DFT results

As measured, unstrained HgTe (F-43m) has a density of 8.17 g/cm³. mercuric telluride (space group F-43m, no. 216) ([110] axis strained uniaxially by +1.6%) was studied in PBE, where its crystal density equals 7.353 g/cm3, its mean NN distance equals 2.884 angstrom, its shortest Te nearest-neighbour distance equals 2.884 angstrom, its longest Te bond length in the first coordination shell equals 2.892 angstrom and its avg. transverse strain ε_T equals -0.523 %.

Within optB88-vdW, FeRhPtAl (space group Pmmm) (at 3 GPa) is found to have a net magnetic moment μ of 0.95 Bohr magnetons per atom.

TiWO5 (space group Amm2, no. 38) ([010] axis strained uniaxially by +1.6%) was studied in BLYP, where its density of states N(E) averaged over approximately E_F ± 0.2 eV equals 0.086 states/eV per atom, its strain energy per atom equals 3.062 meV atom⁻¹ and its uniaxial stress (tension positive) equals 4.476 GPa.

SrSnS3 (space group Pnma, no. 62) ([100] axis strained uniaxially by +3%) was studied in PBEsol, where its mean atomic volume equals 22.4 Å3/atom.

ordered Hf0.5Zr0.5O2 (space group P-4m2, no. 115) was studied in PBE (remark: without LO-TO splitting), where its top zone-centre optical mode equals 642 1/cm.

ScPb2BiO6 (space group Fm-3m, no. 225) was studied in SevenNet-l3i5 (machine-learned potential), where its mean atomic volume equals 14.6 Å3/atom.

SnMgSe2 (space group P-6m2) was studied in rVV10 (remark: doubtful), where its density of states N(E) averaged over approximately E_F ± 0.2 eV equals 0.229 states/eV per atom.

Within r²SCAN, ordered Cd0.5Zn0.5Te (space group P-4m2, no. 115) ((110) biaxial strain, ε_∥ = +2.4%, ε_⊥ = 0) is found to have a m_e* of 0.09 m_e.

Within PBE, ZrRu2Nb2N5 (space group Imm2, no. 44) is found to have a mean atomic volume of 10.6 Å3/atom.

Within LDA, TaIrO4 (space group Pmn21, no. 31) is found to have a density of states N(E) averaged over approximately E_F ± 0.4 eV of 0.360 states/eV per atom.

Within PBE, Ca2Co7P4 (space group Pmn21, no. 31) is found to have a unit-cell parameter a of 3.638 angstrom, a lattice constant b of 9.112 angstrom and a c lattice constant of 10.25 angstrom.

CsMnZrF7 (space group Cmcm, no. 63) was studied in r²SCAN, where its maximum site-projected spin moment equals 4.650 Bohr magnetons.

Measurements on unstrained Ag3AsS3 (C2/c) find a volume of 21.45 Å³/atom (diffraction). Ag3AsS3 (space group C2/c) (-1% uniaxial strain along [001]) was studied in LDA, where its mean atomic volume equals 19.6 Å3/atom.

Within PBEsol, Mn3Co3In2 (space group P-4m2, no. 115) is found to have a mean atomic volume of 13.6 Å3/atom.

Within RPBE+D4+SOC, Hg2Cd4Se3Te3 (space group P3m1) is found to have a mean atomic volume of 31.6 Å3/atom.

Ti2PtNiSi4 (space group Pm, no. 6) was studied in PBEsol, where its E_f equals -0.53 eV per atom.

Within PBE, Co3Ni2Si10 (space group Immm) (-2% biaxial strain in the (100) plane) (remark: doubtful: the k-mesh, or the interpolation on it, may be too coarse) is found to have a density of states N(E) averaged over approximately E_F ± 0.4 eV of 0.213 states/eV per atom.

Within PET-OMat-S (machine-learned potential), CuInSn (space group I4mm, no. 107) is found to have an E_f of 0.08 eV per atom.

CoPd2Ni3 (space group Amm2, no. 38) was studied in r²SCAN, where its density of states N(E) averaged over approximately E_F ± 0.2 eV equals 1.009 states/eV per atom, its spin polarization near E_F equals -69.36 % and its maximum site-projected spin moment equals 2.171 Bohr magnetons.

Ca3Pb (space group Pm-3m, no. 221) ([001] axis strained uniaxially by +0.8%) was studied in r²SCAN (remark: doubtful: differences from other cells or methods may come from unequal k-meshes, smearings or other settings), where its density of states N(E) averaged over approximately E_F ± 0.2 eV equals 0.142 states/eV per atom, its strain energy per atom equals 2.105 meV atom⁻¹ and its uniaxial stress (tension positive) equals 0.461 GPa.

Experiment gives KCrF3 (C2/m) an ordered moment of 3.34 μB (for Cr, at 10 K, by neutron diffraction, on a polycrystal). cubic perovskite potassium chromium trifluoride was studied in PBEsol, where its maximum site-projected spin moment equals 3.695 Bohr magnetons.

MgCdZnTe3 (space group P3m1, no. 156) ((0001) biaxial strain, ε_∥ = +1%, ε_⊥ = 0) was studied in PBE (remark: doubtful), where its static k value equals 11.2.

TiRu2Al (space group P4/mmm, no. 123) ([001] axis strained uniaxially by +2%) was studied in PBEsol, where its density of states N(E) averaged over approximately E_F ± 0.2 eV equals 0.618 states/eV per atom, its ⟨v_F⟩ equals 3.903 10⁵ m/s, its strain energy per atom equals 5.117 meV atom⁻¹ and its uniaxial stress (tension positive) equals 5.953 GPa.

Co2Pd (space group Immm) (-3% biaxial strain in the (001) plane) was studied in PBEsol (remark: doubtful), where its strain energy per atom equals 25.91 meV atom⁻¹.